Crystal	Space group	System	Functional	Remark	Result	lab value
AlLuO3	Pnma, #62	(100)-oriented surface	band alignment in G0W0 (on r²SCAN's bands)	about 0.6 eV less on a face of like energy	ionisation energy of the most stable surface (G₀W₀) 8.68 eV; E_vac − E_CBM (G_0W_0) -0.16 eV	-
Zr3SiC2	P63/mmc	neutral Si vacancy, Si-rich	DFT (r2SCAN)	-	formation energy 1.65 eV	-
K4ZnAs2	R-3m	-	DFT (r2SCAN)	-	mean atomic volume 36.4 Å³ per atom	volume 36.67 Å³/atom (293 K, diffraction)
BiNbO4	Pbcn	-	DFT (r2SCAN)	-	heat of formation -2.28 eV per atom	-
orthorhombic MgKCl3	-	-	hybrid DFT (HSE06)	-	calculated minimum direct energy gap 6.56 eV	-
Ni9Lu2Nd	R-3m, #166	-	DFT (r2SCAN)	-	rigidity modulus 64 GPa; Young's modulus E 169 GPa	-
Ni4Hf3Si4	Immm, #71	-	DFT (r2SCAN)	-	average energy of a set of vacancies 2.05 eV	-
PtBiTe	P2_13, #198	-	r²SCAN+rVV10	-	rigidity modulus 39 GPa; Young's modulus E 104 GPa	-
Fe6MgGe6	P6/mmm, #191	-	DFT (r2SCAN)	-	heat of formation -0.06 eV per atom	-
Zn24PbCa7O32	P1, #1	-	B3LYP	-	mean atomic volume 13.6 Å³ per atom	-
Sc7BiLa8O24	P-1, #2	(201)-oriented surface	DFT (r2SCAN)	-	γ_surf 1.03 J m⁻²	-
B2 ZnY	-	-	DFT (r2SCAN)	-	incompressibility 66 GPa	bulk modulus 64.2 GPa (single crystal, from single-crystal elastic constants)
wurtzite BeO	P6_3mc, #186	-	derived from a search for surface states (r²SCAN)	may differ on a face or cut of like energy	semilocal Eg(surface)/Eg(bulk) 76 %	-
V4GaC3	P63/mmc	interstitial Ni	DFT (r2SCAN)	-	Ni–host binding energy for a single guest atom -1.42 eV; lattice volume expansion due to a single nickel interstitial 9.3 Å³; ΔM_tot of the cell on adding one Ni atom 0.00 μ_B	-
BeZn11Mg4S16	I-42m, #121	-	DFT (r2SCAN)	-	density 3.48 g/cm3; energy relative to the most stable decomposition products 25 meV per atom; cohesion energy 3.45 eV per atom	-
ordered W0.75Mo0.25S2	P-6m2, #187	-	DFT (r2SCAN)	-	rigidity modulus 31 GPa; Young's modulus E 76 GPa	-
InNi4U	F-43m, #216	-	DFT (r2SCAN)	-	density 11.36 g/cm3; energy relative to the most stable decomposition products 1 meV per atom; cohesion energy 4.65 eV per atom; D(EF) 0.96 per eV per atom	-
Al3Ga2O8	C2/m, #12	-	DFT (r2SCAN)	-	total magnetic moment per atom 0.08 μB/atom	-
Gd3Sc2Al3O12	P1	ion: H, by: interstitial, directions: 1	r²SCAN (on a learned potential's structures, which DFT didn't relax again where its forces were small, with any size correction from that potential's own relaxations)	-	interstitial H migration barrier along the lowest-energy path 0.769 eV	-
TmKBr4	C2/c, #15	-	hybrid DFT (HSE06)	4f levels left out	calculated bandgap 5.37 eV	-
Ga3Ta5	I4/mcm, #140	-	DFT (r2SCAN)	-	incompressibility 196 GPa	-
SnIrLa3	Pnma, #62	-	DFT (r2SCAN)	-	rigidity modulus 22 GPa; Young's modulus E 58 GPa	-
BaHgO2	R-3m	-	DFT (r2SCAN)	-	rigidity modulus 11 GPa; Young's modulus E 30 GPa	-
Zn2SiO4 phase II	-	Bi_Si center	the study of a defect (r²SCAN, against HSE06's band edges)	-	defect formation energy E_f (EF at midgap, most favorable chemical potentials) 2.99 eV	-